Calculated properties

According to DFT-HSE06, Y2SiCrO8 (I-4) (on the lattice of Y2SiMoO8) has a calculated smallest valence-to-conduction band gap at the same k-point of 2.308 eV and an orientationally averaged effective hole mass (harmonic average) of 3.927 m_0.

At the DFT-HSE06 level, LaYO3 (R-3) (-0.75% biaxial strain in the (11-20) plane) shows a calculated smallest valence-to-conduction band gap at the same k-point of 5.933 eV, an energy relative to the unstrained structure of 1.009 meV/atom and a mean in-plane normal stress in the tension-positive convention of -1.374 GPa.

At the r²SCAN+D3(BJ) level, C9H5N (P-1) shows a calculated smallest valence-to-conduction band gap at the same k-point of 3.162 eV.

At the GW (G₀W₀@r²SCAN) level, a 2D form of Ge2SeTe (+3% uniaxial strain along a shortest lattice vector) shows a calculated smallest valence-to-conduction band gap at the same k-point of 1.204 eV.

At the DFT-HSE06 level, hexagonal ZnS (+3% biaxial strain in the (11-20) plane, other dimensions held) shows a calculated smallest valence-to-conduction band gap at the same k-point of 2.988 eV. Measurements on unstrained ZnS (2H, P63mc) find a band gap of 3.91 eV (2 K, gap at Gamma).

According to HSE06+D3, C12H10Cl2ZnN2O4 (P-1) (-3% uniaxial strain along [100]) has a calculated smallest valence-to-conduction band gap at the same k-point of 3.903 eV, an energy relative to the unstrained structure of 1.063 meV/atom and a σ_uniaxial (tensile > 0) of -1.003 GPa.

According to WC, GeSi5N8 (F-43m) has a calculated smallest valence-to-conduction band gap at the same k-point of 3.418 eV.

At the r²SCAN0 level, Sr4As2ClBr (P-1) shows a calculated smallest valence-to-conduction band gap at the same k-point of 2.112 eV.

According to HSE12s, TiGa2F8 (C2/m) has a calculated smallest valence-to-conduction band gap at the same k-point of 3.496 eV.

According to DD-RSH-CAM, Ca6SO2Br6 (P-31m) has a calculated smallest valence-to-conduction band gap at the same k-point of 6.368 eV.

According to HISS, C15H15N3O2 (P-1) (at 4 GPa) has a calculated smallest valence-to-conduction band gap at the same k-point of 2.097 eV and an orientationally averaged effective hole mass (harmonic average) of 1.913 m_0.

According to DFT-HSE06, PbMgSn2SeS3 (Cm) (on the lattice of PbCdSn2SeS3) has a calculated smallest valence-to-conduction band gap at the same k-point of 1.304 eV.

At the WC level, α-B2O3 (P3121) (-3% uniaxial strain along [0001]) shows a calculated smallest valence-to-conduction band gap at the same k-point of 6.630 eV.

According to DFT-HSE06, Pb4SSe2Te (P2/m) has a calculated smallest valence-to-conduction band gap at the same k-point of 0.639 eV.

According to DFT-r2SCAN, CaZrN2 (I41/amd) has a calculated smallest valence-to-conduction band gap at the same k-point of 0.389 eV.

At the DFT-r2SCAN level, Ga2S2Te (I41md) (-1% biaxial strain in the (110) plane) shows a calculated smallest valence-to-conduction band gap at the same k-point of 2.517 eV.

At the DFT-r2SCAN level, SiHBr3 (P63) shows a calculated smallest valence-to-conduction band gap at the same k-point of 5.330 eV.

According to GW (G₀W₀@HSE06), Na2GeI4 (I4/mmm) has a calculated smallest valence-to-conduction band gap at the same k-point of 1.553 eV.

At the HSE06+D3(BJ) level, C6FI2N3O6 (C2) (on the lattice of C6HI2N3O6) shows a calculated smallest valence-to-conduction band gap at the same k-point of 2.789 eV.

At the vdW-DF2 level, Ga2InPAs2 (P3m1) (+3% biaxial strain in the (0001) plane) (remark: doubtful: the gap is so narrow that the bands may be crossed or inverted) shows a calculated smallest valence-to-conduction band gap at the same k-point of 0.024 eV.

According to DFT-HSE06, SnSi5 (C222) (on the lattice of GeSi5) has a calculated smallest valence-to-conduction band gap at the same k-point of 0.877 eV.

At the HSE06+D3 level, Sr2CaBr6 (C2/m) (+1.5% uniaxial strain along [001]) shows a calculated smallest valence-to-conduction band gap at the same k-point of 5.478 eV, an energy relative to the unstrained structure of 0.583 meV/atom and a σ_uniaxial (tensile > 0) of 0.401 GPa.

According to DFT-HSE06, PbSnO3 (R-3) (at 6 GPa) has a calculated smallest valence-to-conduction band gap at the same k-point of 3.955 eV. Experimentally, PbSnO3 (Fd-3m) at ambient pressure has a band gap of 2.8 eV (powder, UV-vis diffuse reflectance).

At the DFT-r2SCAN level, Sb2WO6 (C2/m) shows a calculated smallest valence-to-conduction band gap at the same k-point of 1.639 eV. In experiments on Sb2WO6 (P-1), the band gap is 2.42 eV (nanostructure, UV-vis absorption edge of a suspension).